{"formula": "wurtzite AlAs", "sg": "P63mc", "xc": "GGA-PBE", "V/N [Å^3/atom]": 23.5, "measured": "AlAs (F-43m): volume 22.67 Å³/atom (diffraction)"}